First-principles data

Within DFT (r2SCAN), BeSnB2O5 in P21/c is found to have a net magnetic moment μ of 0.00 μ_B/atom.
Ca3Sc5Al4 in P4/mmm was studied in DFT (r2SCAN), where its ρ_calc equals 2.54 g cm⁻³, its E_compound − E_competing phases equals 75 meV/atom, its atomization energy per atom equals 3.65 eV atom⁻¹ and its electronic density of states at the Fermi level N(EF) equals 0.50 per eV per atom.
MgCrO4 (magnesium chromium oxide) in Cmcm (temperature: 300) was studied in Boltzmann equation in PET-MAD, on a structure that the potential relaxed and DFT didn't, where its average phonon thermal conductivity at 300 K from Boltzmann transport with an ML potential equals 8.20 W/mK, its BTE-calculated κ_latt in the direction of easiest heat flow at 300 K (ML interatomic potential) equals 11.46 W/mK, its smallest principal value of the MLIP-based BTE lattice thermal conductivity tensor at 300 K equals 6.05 W/mK, its κL anisotropy (max/min) at 300 K from the phonon BTE with an ML potential equals 1.89, its average lattice thermal conductivity without isotope scattering at 300 K from the Boltzmann transport equation with a machine-learned interatomic potential equals 8.28 W/mK and its average phonon linewidth as a percentage of frequency at 300 K from a BTE calculation with a machine learning potential (MLP) equals 1.7 %.
Within r2SCAN+rVV10, antiperovskite Ti3InN is found to have a largest atomic magnetic moment of 0.37 μ_B, a Js of 0.00 T, a magnitude of the spin polarization at the Fermi level of 0.0 % and an energy advantage of parallel spin alignment over the best alternative arrangement of -7 meV per magnetic atom.
Br1 Lu1 O1 in P4/nmm was studied in DFT (r2SCAN), where its net magnetic moment μ equals 0.00 μ_B/atom.
RbBiCr2O8 (rubidium bismuth chromium oxide) in C2/m was studied in r2SCAN+rVV10, where its enthalpy of formation equals -1.85 eV atom⁻¹.
the Y-Pd compound Y3Pd2 in R-3 was studied in DFT (r2SCAN), where its net magnetic moment μ equals 0.00 μ_B/atom.
In(NH3)2F3 in C2/m was studied in the Bethe-Salpeter equation (on r2SCAN's bands), where its total oscillator strength of the first bright excitonic transition equals 3.37 per nm³, its singlet–triplet exchange splitting of the lowest exciton equals 662.3 meV, its oscillator strength of the first bright exciton along its strongest polarization direction equals 10.1 per nm³, its Bethe-Salpeter binding energy Eb of the first singlet exciton equals 1.286 eV and its energy separation from S1 to the first bright excitonic state equals 298 meV.
Nb7B4C4 in Immm was studied in r2SCAN+rVV10, where its net magnetic moment μ equals 0.00 μ_B/atom.
Within DFT-PBEsol, the Mg-Cu-In compound MgCuIn in P6_3/mmc (wavelength: 250, thickness: 10) is found to have a minimum principal-axis plasma energy ħω_p,min of 6.91 eV, an intermediate-to-maximum principal plasma frequency ratio of 0.84, a reflectivity R(λ = 250 nm) of 67 %, a −ε1/ε2 at 250 nm of 1.63, a L* of 91 and an a* value of -1.
Within RPBE against the same mixture, Y3PdC (yttrium palladium carbide) in Cmcm (compare: mixture) is found to have a RPBE energy relative to the mixture of competing phases of 64 meV/atom.
Within DFT-PBEsol, V3AuN (vanadium gold nitride) in Pm-3m is found to have an average volume per atom of 12.1 Å^3/atom.
LiCaBiTe in P4/nmm was studied in r2SCAN+rVV10, where its ρ_calc equals 5.82 g cm⁻³, its E_compound − E_competing phases equals 73 meV/atom, its atomization energy per atom equals 3.33 eV atom⁻¹ and its electronic density of states at the Fermi level N(EF) equals 0.20 per eV per atom.
Within DFT (r2SCAN), C3 Ca3 N3 Rh1 in P6_3/m (temperature: 300) is found to have a proportion of heat-carrying phonon scattering due to four-phonon interactions in an r2SCAN BTE calculation at 300 K of 25 % and a r2SCAN BTE mean free path Λ50 at 50% thermal conductivity accumulation at 300 K of 17.9 nm.
Within hybrid DFT (HSE06), B3PS2 in R3m is found to have a calculated bandgap energy of 2.03 eV.
Cs2 O5 Te2 in Imm2 was studied in DFT (r2SCAN), where its average volume per atom equals 22.5 Å^3/atom.
the Ni-Bi compound NiBi2 in Fm-3m was studied in DFT (r2SCAN), where its phonon-limited resistivity along the most conductive direction at 300 K equals 12.26 μΩ-cm, its ρ_max/ρ_min over crystal directions equals 1.00, its phonon-limited resistivity at 77 K from the Ziman formula (r2SCAN) equals 2.58 μΩ-cm, its temperature coefficient of the phonon-limited resistivity at 300 K in r2SCAN equals 0.343 % per K, its τ_Drude (300 K, r2SCAN) equals 14.0 fs and its plasma energy ħω_p (r2SCAN) equals 5.35 eV.
In experiments on LaWN3 (R3c), the smallest direct gap is 2.2 eV (powder). Within hybrid DFT (HSE06), LaWN3 (lanthanum tungsten nitride) in R3c is found to have a calculated minimum direct band gap of 2.27 eV.
Within DFT (r2SCAN), anti-La2O3-type Mg3N2 is found to have an ε∞ of 5.01, a frequency of the lowest-lying optical mode of 207 cm^-1 and a top of the phonon spectrum at Γ with the LO–TO correction applied of 720 cm^-1.
Within r2SCAN, harmonic, H1 Li4 Si2 in Cmmm is found to have a frequency of the lowest-lying optic mode at the Brillouin-zone centre (r²SCAN, imaginary taken as negative) of 154 cm^-1, a highest Γ-point phonon frequency without LO-TO splitting (r2SCAN) of 1058 cm^-1, a lowest phonon frequency at cell-doubling wave vectors from r2SCAN (negative values denote imaginary modes) of -60 cm^-1, a wavenumber of the largest imaginary mode at the r²SCAN level (written as negative, 0 if absent) of -60 cm^-1 and a maximum phonon energy ħω_max (r²SCAN) of 1084 cm^-1.
Within DFT (r2SCAN), CaNi4Si (calcium nickel silicide) in P-6m2 is found to have a ρ_calc of 6.19 g cm⁻³, an E_compound − E_competing phases of 55 meV/atom, an atomization energy per atom of 4.57 eV atom⁻¹ and an electronic density of states at the Fermi level N(EF) of 0.67 per eV per atom.
Within HSE06, on the structure from r2SCAN, of the electrons alone, at long wavelengths, CuC6N4H8 in Fdd2 is found to have a birefringence at the HSE06 level of 0.108 and a HSE06 refractive index of 1.626.
SrCaPd2P2 (strontium calcium palladium phosphide) in P-6m2 was studied in DFT (r2SCAN), where its average volume per atom equals 20.9 Å^3/atom.
Cu2Pd3Se4 in P21/c was studied in hybrid DFT (HSE06), where its calculated bandgap energy equals 0.00 eV.
BaPd2As2 in P4/mmm was studied in DFT (r2SCAN), where its electrical resistivity of a square nanowire 8 nm wide at 300 K (r2SCAN) equals 36.7 μΩ-cm.
TlLuS2 (thallium lutetium sulfide) in P-3m1 was studied in r2SCAN+rVV10, where its enthalpy of formation equals -1.66 eV atom⁻¹.
ThTe2 (thorium telluride) in Pnma (gap: G0W0, wavelength: 1064, thickness: 500) was studied in r2SCAN+rVV10 with independent particles and G0W0's gap, where absorption reaches 1 per μm, where its threshold energy hν for an absorption coefficient of 1 per micron equals 1.09 eV.
Within r2SCAN+D4, Cl1 P1 S1 in Cc is found to have a net magnetic moment μ of 0.00 μ_B/atom.
Within DFT (r2SCAN), NaBaAs in P-62m is found to have an average volume per atom of 30.3 Å^3/atom.
Within r2SCAN+rVV10, LiSnI3 in Imm2 is found to have a CBM effective mass of 0.21 m0.
YPd7As2 (yttrium palladium arsenide) in I4/mmm was studied in r2SCAN, for the best-conducting or the mean polarisation (remark: above a zero of ε1 at 1.13 eV that is too damped to count), where its lowest plasmon energy (best-conducting or mean polarization) equals 12.09 eV.
Within DFT-PBEsol, ThAuSi (thorium gold silicide) in P-6m2 is found to have a resistivity of a square wire of width 8 nm at 300 K of 91.2 μΩ-cm.